First-principles data

Within PBE, Ta (space group No. 229) is found to have a DOS within ~0.2 eV of EF of 1.351 states/eV per atom, a mean magnitude of the group velocity on the Fermi surface of 5.885 10⁵ m/s, an isotropically averaged Drude plasma energy of 8.733 eV and a ρ × λ (directional average) of 4.284 10⁻¹⁶ Ω m². As measured, Ta (Im-3m) has a plasma energy of 7.2 eV (295 K, Drude fit).
Within PW91, Pd4GeSi (space group No. 187) is found to have a DOS within ~0.2 eV of EF of 0.510 states/eV per atom.